[GGA-PBEsol] N8Si5Zr (R-3m): effective mass of electrons = 0.48 m_0
[non-SCC DFTB (tight binding)] coesite (silica), +1.5% biaxial strain in the (001) plane: E(ε) − E(0) = 2.914 meV per atom, average in-plane stress (tensile positive) = 2.889 GPa
[BLYP] ZrNb2N3 (Immm), +2.4% biaxial strain in the (100) plane, other dimensions held: density of states within about 0.2 eV of the Fermi energy = 0.403 states/eV per atom, E(ε) − E(0) = 24.34 meV per atom, average in-plane stress (tensile positive) = 12.98 GPa
[LDA] AlAs6In7P2 (Pm): cell volume per atom = 26.2 Å3/atom
[GGA-PBE] LaSc2 (Fd-3m) (remark: without LO-TO splitting): top zone-centre optical mode = 153 1/cm
[vdW-DF-cx] NbO4W (P-6m2) (remark: doubtful: it includes the strain energy of another functional's geometry): enthalpy of formation = -2.28 eV atom⁻¹
[r2SCAN+D3(BJ)] BP2Sb (P3m1), on the lattice of AlBP2 (remark: doubtful): average Fermi velocity = 5.694 10⁵ m/s
[MACE-MPA-0 (machine-learned potential)] Ba2O6ScTa (P4/mmm), P4/mmm order with 33% unlike pairs: ΔE relative to the Pmm2 configuration = 0.736 meV per atom
[SevenNet-0 (machine-learned potential)] TaMo3C4 (Pm-3m) (remark: without LO-TO splitting): top zone-centre optical mode = 397 1/cm
[Tersoff (force field)] wurtzite GaN (P63mc), +3% biaxial strain in the (11-20) plane, other dimensions held (remark: without LO-TO splitting): top zone-centre optical mode = 726 1/cm [lab value: unstrained GaN (P63mc): highest zone-centre phonon = 692 cm⁻¹ (300 K, inelastic x-ray scattering)]
[r²SCAN] HfZrNb2O8 (Pmm2) (remark: doubtful: it includes the strain energy of another functional's geometry): enthalpy of formation = -3.09 eV atom⁻¹
[GGA-PBEsol] Ba2O6PaY (Fm-3m): enthalpy of formation = -3.39 eV atom⁻¹
[r²SCAN] CN2NbTa2 (Pm), +0.75% uniaxial strain along [010]: unit cell dimension a = 5.203 angstrom, b-axis length = 2.949 angstrom, unit cell dimension c = 5.280 angstrom, mass density = 11.65 g/cm³, nearest-neighbor distance averaged over all atoms = 2.092 angstrom, minimum first-shell distance around N = 2.032 angstrom
[LDA] V4GaS8 (F-43m), +2.4% uniaxial strain along [001], other dimensions held: highest spin magnetic moment among all atomic sites = 1.248 μ_B [lab value: V4GaS8 (R3m): ordered moment = 0.3 μB (for V, the larger of two sites' moments, at 1.5 K, by neutron diffraction, on a powder)]
[r²SCAN] CrFeN2 (P-4m2), on the lattice of VFeN2: density of states within about 0.2 eV of the Fermi energy = 0.452 states/eV per atom, average Fermi velocity = 3.951 10⁵ m/s, spin polarization near EF = 0.57 %, highest spin magnetic moment among all atomic sites = 1.939 μ_B
[rVV10] Si6C5Ge (P3m1): cell volume per atom = 12.8 Å3/atom
[LDA+SOC] HgNa3 (Fm-3m): calculated energy band gap = 0.00 eV
[PBE+U] F7K2Ni2Rb (I4/mmm): unit cell dimension a = 4.096 angstrom, unit cell dimension c = 21.46 angstrom
[PET-OMat-S (machine-learned potential)] ScAgCdAl (F-43m): isotropic shear modulus μ (Hill approximation) = 24.10 GPa, aggregate Young's modulus Y (VRH) = 65.17 GPa, C11 = 84.73 GPa, C12 = 67.80 GPa, C44 = 46.92 GPa, isotropic Poisson ratio (VRH) = 0.352
[rSCAN] Cu6S5Se (Cm): density of states within about 0.4 eV of the Fermi energy = 0.338 states/eV per atom
[TPSS] CoIrNbNi (Pmmm): net magnetization = 0.18 μ_B/atom
[SevenNet-l3i5 (machine-learned potential)] MoN2Zr (R-3m): C44 = 91.27 GPa
[GGA-PBE] GeIr4Si (R-3m) (remark: doubtful: it includes the strain energy of another functional's geometry): enthalpy of formation = -0.20 eV atom⁻¹
[r²SCAN] SSeZn2 (P-4m2): calculated energy band gap = 2.19 eV
[GGA-PBEsol] AuAg2CuIn12 (Pmm2), +1.6% biaxial strain in the (100) plane: cell volume per atom = 24.2 Å3/atom
[PBE+U] C6Gd3Mn2 (P63/m): unit cell dimension a = 8.160 angstrom, unit cell dimension c = 5.051 angstrom [lab value: a = 8.15 Å (single crystal, single-crystal X-ray diffraction)]
[PET-OMat-S+D3(BJ) (machine-learned potential)] zinc-blende indium phosphide, +1.6% uniaxial strain along [001]: E(ε) − E(0) = 1.173 meV per atom, stress along the uniaxial loading direction (positive for tension) = 0.898 GPa
[LAK] Pb2MoO5 (C2/m): effective mass of electrons = 1.11 m_0
[LAK] GeBi2Te4, sheet (remark: doubtful): IP = 4.73 eV
[GGA-PBE] WP2 (C2/m): density of states within about 0.2 eV of the Fermi energy = 0.297 states/eV per atom
[GGA-PBE] Cr5S8 (P-3m1), at 2 GPa: density of states within about 0.4 eV of the Fermi energy = 0.440 states/eV per atom, spin polarization near EF = 67.21 %
[GGA-PBEsol] KLaNbO6Zr (F-43m): cell volume per atom = 13.4 Å3/atom